Simulation summary

| Crystal | Symmetry | System | Functional | Remark | Result | expt. |
|---|---|---|---|---|---|---|
| cubic Ti-Co compound TiCo | Pm-3m, #221 | -3.6% uniaxial strain along [111] | HSE12s | doubtful | net magnetic moment 0.4 μB/atom | - |
| monoclinic palladium ruthenium telluride (Pd₃RuTe₆) | Cm, #8 | - | MACE-MPA-0 (machine-learned potential) | - | lowest optical phonon at the zone centre (negative if imaginary) 17.30 cm⁻¹ | - |
| monoclinic Pt₂Fe₂Zr₄SbAs₃ | C2, #5 | -4.5% biaxial strain in the (100) plane, other dimensions held | r2SCAN meta-GGA | - | mean distance to the nearest neighbour 2.488 Å; shortest distance from As to its first shell of neighbours 2.474 Å; longest distance from As to its first shell of neighbours 3.124 Å | - |
| tetragonal iron silicide (FeSi₅) | I4/mcm, #140 | -3% biaxial strain in the (001) plane | r²SCAN+rVV10 | - | density of states within about 0.4 eV of the Fermi level 0.457 states/eV per atom; energy relative to the unstrained cell 25.93 meV/atom; mean in-plane stress, positive in tension -11.29 GPa | - |
| rhombohedral chromium bismuth sulfide (CrBiS₂) | R-3m, #166 | - | DFT (PBEsol) | - | density of states within about 0.4 eV of the Fermi level 0.244 states/eV per atom; largest spin moment on one atom 2.673 μB | - |
| rhombohedral calcium cobalt phosphide (Ca₂Co₃P) | R-3m, #166 | - | PET-OMat-S (machine-learned potential) | - | volume 15 Å³/atom | - |
| tetragonal Pt-Co-Ni compound Pt₄CoNi | P4/nmm, #129 | - | DFT (PBEsol) | - | density of states within about 0.4 eV of the Fermi level 1.218 states/eV per atom; spin polarisation near the Fermi level -35.35 %; largest spin moment on one atom 2.010 μB | - |
| TaPtTe5 | Cmcm | +1.5% biaxial strain in the (010) plane | r²SCAN+D3(BJ) | - | longest distance from Ta to its first shell of neighbours 2.969 Å; strain normal to the (010) plane -0.988 % | - |
| TlBi | I4/m | - | r²SCAN-L | - | density of states within about 0.2 eV of the Fermi level 0.587 states/eV per atom | - |
| orthorhombic rhenium tungsten molybdenum selenide (ReW₂MoSe₈) | Imm2, #44 | - | rev-vdW-DF2 | - | formation energy -0.5 eV/atom | - |
| trigonal InB₅P₃Sb₃ | P3m1, #156 | - | DFT (PBEsol) | - | density of states within about 0.4 eV of the Fermi level 0.157 states/eV per atom | - |
| triclinic C₁₁H₂₀N₂S₃ | P1, #1 | - | rVV10 | - | formation energy -0.1 eV/atom | - |
| orthorhombic Zr₃GeP | Cmcm, #63 | - | DFT (PBEsol) | - | bulk modulus 121 GPa | - |
| monoclinic Ag-Ga compound Ag₅Ga₃ | C2/m, #12 | - | HSE06 hybrid DFT | - | density of states within about 0.2 eV of the Fermi level 0.229 states/eV per atom | - |
| alpha-sodium monouranate | - | - | HSE06 hybrid DFT | - | calculated band gap 3.9 eV | - |
| tetragonal osmium tetroxide | I-42m, #121 | at 2 GPa | HSE06+D3 | - | volume 15 Å³/atom | OsO4 (C2) at ambient pressure: volume = 16.43 Å³/atom (diffraction) |
| coesite (SiO2) | C2/c | +0.8% biaxial strain in the (010) plane | r2SCAN meta-GGA | - | volume 12 Å³/atom | unstrained SiO2 (C2/c): volume = 11.39 Å³/atom (diffraction) |
| CsIF2 | R-3m | - | SCAN | doubtful: it includes the strain energy of another functional's geometry | formation energy -2.1 eV/atom | - |
| A15 RhCr₃ | - | +1% biaxial strain in the (001) plane | DFT (PBEsol) | - | density of states within about 0.2 eV of the Fermi level 1.612 states/eV per atom; energy relative to the unstrained cell 3.906 meV/atom; mean in-plane stress, positive in tension 4.998 GPa | - |
| NbRh2Al5 | Cm | - | PET-OMAD-S (machine-learned potential) | - | lowest optical phonon at the zone centre (negative if imaginary) 76.35 cm⁻¹ | - |
| PdPtSi2 | P4mm | +0.5% uniaxial strain along [100] | DFT-LDA | - | density of states within about 0.2 eV of the Fermi level 0.206 states/eV per atom; mean Fermi velocity 7.141 10⁵ m/s | - |
| CrPt2Cu | P4/mmm | - | DFT (PBEsol) | - | longitudinal speed of sound in a polycrystal 4.967 km/s; transverse speed of sound in a polycrystal 2.747 km/s; elastic Debye temperature 384.3 K | - |
| tetragonal Zr-Pt-Cu compound ZrPt₅Cu₂ | I4/mmm, #139 | - | SevenNet-l3i5 (machine-learned potential) | - | bulk modulus 198 GPa | - |
| Ta6Mo | I4/mmm | at 6 GPa | EAM (force field) | - | volume 17 Å³/atom | - |